1. KCO2H [Cmcm], -1% biaxial strain in the (100) plane: HSE06+BSE lowest direct exciton binding energy 3.710 eV, energy of the first bright exciton 5.264 eV
2. Na3Mn2BiO6 [C2/m]: PBE0-1/3 theoretical E_gap 3.71 eV
3. Ti2PtAl3 [Cmmm], +1.5% shear strain between [100] and [010]: DFT (r2SCAN) density of electronic states g(E) within roughly 0.2 eV on either side of the Fermi level 0.613 states/eV per atom, E_strained − E_unstrained 1.099 meV/atom, shear stress component 1.533 GPa
4. TaTiNb4Ge4 [P4/m], +2.25% biaxial strain in the (110) plane: MGGAC density of electronic states g(E) within roughly 0.2 eV on either side of the Fermi level 0.505 states/eV per atom
5. Mg4PdCu2 [R-3m]: DFT-PBEsol density of electronic states g(E) within roughly 0.2 eV on either side of the Fermi level 0.366 states/eV per atom
6. Ba2BiSbO6 [R-3]: hybrid DFT (HSE06) average volume per atom 15.6 Å³/atom [lab value: volume 15.66 Å³/atom (diffraction)]
7. Sc2Ni6B [Fm-3m], +0.8% uniaxial strain along [110]: DFT (r2SCAN) density of electronic states g(E) within roughly 0.2 eV on either side of the Fermi level 0.662 states/eV per atom, E_strained − E_unstrained -0.379 meV/atom, σ_uniaxial (tensile > 0) -0.342 GPa
8. InSnO3 [P-31m]: SevenNet-0 (machine-learned potential) (remark: without LO-TO splitting) highest optical phonon frequency at Γ 624 cm⁻¹
9. TaZrCN [R-3m], on the lattice of TaNbCN: DFT (r2SCAN) mean nearest-neighbour distance 2.205 Å, ⟨d⟩ from the Zr site to its 6 NNs 2.261 Å
10. NpCuSbO [P4/nmm], +5.4% shear strain between [110] and [001]: WC density of electronic states g(E) within roughly 0.2 eV on either side of the Fermi level 1.532 states/eV per atom, spin polarization near the Fermi level 86.60 %, largest on-site spin moment 3.181 Bohr magnetons
11. La4PtO8 [Cmmm], at 3 GPa: DFT-PBEsol (remark: doubtful) hole effective mass m_h* harmonically averaged over directions 6.424 m₀
12. CsAlSe2 [C2/c]: DFT (r2SCAN) bulk modulus 15 GPa
13. Sc3TiO [Pm-3m], on the lattice of Sc3SnO: DFT (LDA) (remark: doubtful: differences from other cells or methods may come from unequal k-meshes, smearings or other settings) largest on-site spin moment 0.000 Bohr magnetons
14. Sc4Fe [I4/m], -1.5% uniaxial strain along [001]: DFT-PBEsol average volume per atom 20.0 Å³/atom
15. Al2GeSe [I-42d]: SevenNet-0 (machine-learned potential) E_f -0.39 eV per atom
16. VRh2 [I4/mmm]: AM05 E_f -0.28 eV per atom
17. NbNi3 [P2_1/m]: DFT (r2SCAN) ⟨d⟩ from the Nb site to its 12 NNs 2.578 Å
18. CoAuInSb [P2/m]: mBEEF density of electronic states g(E) within roughly 0.2 eV on either side of the Fermi level 0.474 states/eV per atom
19. Mn3Al5 [Cmmm], -1.5% biaxial strain in the (001) plane: DFT-PBEsol average volume per atom 13.2 Å³/atom
20. C2H5N7O4 [P21/c]: r2SCAN+D3(BJ) (remark: without LO-TO splitting) highest optical phonon frequency at Γ 3427 cm⁻¹
21. Sc3GaSb4Se4Te8 [Pm]: DFT (LDA) (remark: doubtful: it includes the strain energy of another functional's geometry) E_f -0.57 eV per atom
22. K2CaPbCl6 [Fm-3m]: DFT-PBEsol average volume per atom 32.6 Å³/atom
23. copper germanium selenide [Cmc2_1], -1.5% biaxial strain in the (010) plane: PET-OMat-S (machine-learned potential) average volume per atom 21.9 Å³/atom [lab value: unstrained Cu2GeSe3 (Cc): volume 21.48 Å³/atom (293 K, diffraction)]
24. Al4NAs3 [Amm2], at 8 GPa: DFT (r2SCAN) a-axis lattice constant 3.669 Å, length of lattice vector b 7.439 Å, lattice parameter c 10.39 Å, mass per unit volume 4.063 g/cm³, mean nearest-neighbour distance 2.141 Å, d_min(Al–first shell) 1.934 Å
25. V2MoO8 [Cmm2]: DFT-PBEsol hole effective mass m_h* harmonically averaged over directions 1.882 m₀
26. Cr2Ir3Cu [P4/mmm]: SevenNet-0 (machine-learned potential) average volume per atom 13.4 Å³/atom
27. niobium disulfide [R-3m], +2.4% biaxial strain in the (0001) plane, other dimensions held: GFN1-xTB (tight binding) density of electronic states g(E) within roughly 0.2 eV on either side of the Fermi level 1.198 states/eV per atom, average Fermi velocity 1.666 10⁵ m/s, E_strained − E_unstrained 6.226 meV/atom, average in-plane normal stress (+ tensile, − compressive) 2.068 GPa
28. Pt3Te2 [R32]: DFT-PBEsol lowest zone-center optical phonon frequency (negative if imaginary) 100.6 cm⁻¹
29. SnSi5C6 [R3]: r2SCAN+rVV10 m_e* 0.38 m₀
30. SrPtP6 [C2/m]: PET-OMat-S (machine-learned potential) modulus of rigidity (Hill average) 23.91 GPa, polycrystalline Young's modulus (Hill) 60.72 GPa, ν (Hill average) 0.270, longitudinal acoustic velocity (polycrystalline average) 4.180 km/s, transverse elastic wave velocity in the polycrystal 2.346 km/s, elastic-constant Debye temperature T_D 275.8 K
31. C52H46O4 [P-1], at 1 GPa: rVV10 (remark: without LO-TO splitting) highest optical phonon frequency at Γ 3179 cm⁻¹
32. Fe4CoAl2 [R-3m], at 6 GPa: DFT (LDA) density of electronic states g(E) within roughly 0.2 eV on either side of the Fermi level 0.780 states/eV per atom, spin polarization near the Fermi level 48.27 %, largest on-site spin moment 1.961 Bohr magnetons